IrP2(100) slab in P2_1/c, monoclinic; r2SCAN+rVV10; depth of the conduction band minimum below the vacuum level in semilocal DFT 4.70 eV; ionization energy (IE) calculated with a semilocal XC functional 5.47 eV
Ti2Al in I4/mcm, (312) surface; DFT-r2SCAN; work function φ 4.12 eV
Ba6O8Zr in I4/mmm, tetragonal; DFT-HSE06; calculated band gap 3.49 eV
CoO6Pt3 in Cmmm, orthorhombic; r2SCAN+U; E_f -0.87 eV/atom
C3Ga2V5(01-18) slab in R-3m, rhombohedral; DFT-r2SCAN; surface energy σ 2.31 J/m²
C4Hf4Zr in I4/m, tetragonal; DFT-r2SCAN; E_f -0.98 eV/atom
hexagonal GeMn3; DFT-r2SCAN; net magnetization μ₀M with unconstrained spin directions 0.00 T; energy of the FM state above the lowest magnetic order (collinear or noncollinear) 201 meV per magnetic atom
Ga3Zr in Pm-3m, cubic; DFT-r2SCAN; atomic volume 17.1 Å^3/atom; vs experimental value: Ga3Zr (I4/mmm): volume 17.21 Å³/atom (diffraction)
GeSc2Se4 in Fd-3m, cubic; HSEsol; calculated direct band gap 1.26 eV; theoretical density 4.51 g/cm^3; energy above the convex hull of competing phases 91 meV atom⁻¹
BaNd2CuO5 in P4/mbm; DFT-r2SCAN; atomic volume 14.6 Å^3/atom; vs experimental value: volume 14.52 Å³/atom (diffraction)
H6O6Rb2Sn in R-3, rhombohedral; r2SCAN+rVV10; magnetic moment 0.00 μ_B/atom
AlTc2Ti3 in P4/mmm, tetragonal; DFT-r2SCAN; shear modulus G 78 GPa; Young's modulus 203 GPa
Ag4O4Si in P4_2/n, tetragonal; DFT-HSE06; calculated band gap 1.98 eV
CrO6TaTi in P4_2nm, tetragonal; DFT-r2SCAN; maximum magnetic moment on an individual atom 2.39 Bohr magnetons; magnetic polarization J 0.00 T; ferromagnetic stabilization energy relative to the lowest competing magnetic order -5 meV per magnetic atom
Al15CuO32Sn8 in P1, triclinic; DFT-r2SCAN (remark: the magnetic order is undecided); maximum magnetic moment on an individual atom 0.70 Bohr magnetons; magnetic polarization J 0.03 T; ferromagnetic stabilization energy relative to the lowest competing magnetic order 0.0 meV per magnetic atom
ilmenite-type GeMnO3(0001) slab in R-3, rhombohedral; HSE06, as a correction to r2SCAN+U+rVV10; ionization potential from the HSE06 hybrid functional 4.98 eV; depth of the HSE06 conduction band edge below the vacuum level at the most stable surface 1.40 eV
Ba2BiTaO6 in C2/m; DFT-HSE06; calculated direct band gap 3.60 eV; vs experimental value: Ba2BiTaO6 (R-3): band gap 3.2 eV (film, 40 nm, optical absorption)
Al5Cu6(010) slab in Cm, monoclinic; DFT-r2SCAN; work function φ 4.70 eV
La2(CN2)3 in R-3c; DFT-r2SCAN; shear modulus G 13 GPa; Young's modulus 37 GPa
AuHf6Mo11O48 in P1, triclinic; r2SCAN+rVV10; theoretical density 5.25 g/cm^3; energy above the convex hull of competing phases 96 meV atom⁻¹; E_coh per atom 6.10 eV/atom
In2Mo3O12(010) slab in Pbcn, orthorhombic; the study of adsorption in HSE06 (starting from r2SCAN's structures); E_ads of OH (HSE06) 2.20 eV
beta-GaSe in P6_3/mmc, hexagonal; r2SCAN+rVV10; theoretical density 5.02 g/cm^3; energy above the convex hull of competing phases -90 meV atom⁻¹; E_coh per atom 3.54 eV/atom; vs experimental value: density 5.03 g/cm³ (hexagonal)
BaSi in Cmcm, orthorhombic; r2SCAN+rVV10; atomic volume 31.1 Å^3/atom; vs experimental value: volume 30.97 Å³/atom (diffraction)
PdSbTe in P213; r2SCAN+rVV10; shear modulus G 38 GPa; Young's modulus 100 GPa